Calculated properties

Task: estimate the DFT-PBEsol result for CdPb4Se2Te3 in R3m, No. 160.
Answer: volume 38.8 Å³/atom

Q: What does r2SCAN+D3(BJ) give for Zr2HfS5Te in P1, No. 1 (biaxial ε_∥ = +2%, (001) plane)?
A: The volume is 25.2 Å³/atom.

Q: What does DFT-r2SCAN give for titanium carbide in P63/mmc, No. 194 (P = 4 GPa)?
A: The volume is 10.6 Å³/atom.
Measurements on TiC (Fm-3m) at ambient pressure find a volume of 10.13 Å³/atom (diffraction).

Q: What does DFT-PBEsol give for Mo4W3 in Fmm2, No. 42 (-1.6% [001] uniaxial strain)?
A: The volume is 15.4 Å³/atom.

Q: What does PET-OMat-S (machine-learned potential) give for VTiO4 in I-4m2, No. 119?
A: The volume is 11.6 Å³/atom.

Q: What does r2SCAN+SOC give for Mo2AgLuO8 in P-3m1, No. 164 (P = 15 GPa)?
A: The volume is 13.8 Å³/atom.

Task: estimate the SevenNet-0 (machine-learned potential) result for Mn3AsCl2Br in Pm, No. 6 (biaxial ε_∥ = -1.5%, (010) plane).
Answer: volume 28.1 Å³/atom

Q: What does DFT-PBEsol give for Nb5Se4 in I4/m, No. 87?
A: The volume is 18.3 Å³/atom.

Task: estimate the DFT-HSE06 result for Ta2CaK2O7 in I4/mmm, No. 139.
Answer: volume 14.2 Å³/atom

Task: estimate the r2SCAN+SOC result for IrBa2O4 in I4/mmm, No. 139 (biaxial ε_∥ = -1%, (001) plane).
Answer: volume 15.2 Å³/atom

Q: What does DFT-PBEsol give for HgCd5Se3Te3 in P3m1, No. 156?
A: The volume is 31.3 Å³/atom.

Q: What does PET-OMAD-S (machine-learned potential) give for TaGe2 in P6222?
A: The volume is 15.8 Å³/atom.
In experiments on it, the volume is 15.79 Å³/atom (diffraction).

Task: estimate the DFT-PBEsol result for Ga3Al5Co6 in Pm, No. 6.
Answer: volume 12.6 Å³/atom

Task: estimate the DFT-r2SCAN result for VK2Cl3F in Immm, No. 71 (ferromagnetic (110) planes stacked antiferromagnetically).
Answer: volume 23.3 Å³/atom

Q: What does SevenNet-0 (machine-learned potential) give for CdLiKS2 in C2/m, No. 12?
A: The volume is 25.5 Å³/atom.

Task: estimate the HSE06+D3 result for C7H6N4O in P-1, No. 2.
Answer: volume 10.6 Å³/atom

Task: estimate the DFT-HSE06 result for ScAsTe in P4/nmm, No. 129.
Answer: volume 22.0 Å³/atom

Task: estimate the DFT-r2SCAN result for WHf3O8 in P-4m2, No. 115.
Answer: volume 10.7 Å³/atom

Q: What does DFT-r2SCAN give for rock-salt neptunium monotelluride?
A: The volume is 30.9 Å³/atom.

Task: estimate the MACE-MPA-0 (machine-learned potential) result for Zr4NO in I41md, No. 109 (-1% [001] uniaxial strain).
Answer: volume 16.3 Å³/atom

Task: estimate the HSE06+D3 result for Pt5S8Se2 in P-3m1 (at 0.5 GPa).
Answer: volume 18.7 Å³/atom

Q: What does r2SCAN+D3(BJ) give for Sn2HfSe3S3 in R3, No. 146?
A: The volume is 24.7 Å³/atom.

Q: What does DFT-r2SCAN give for TaNbCN in P21/m?
A: The volume is 11.1 Å³/atom.

Q: What does r2SCAN+rVV10 give for In4SeS2 in R-3m, No. 166?
A: The volume is 24.1 Å³/atom.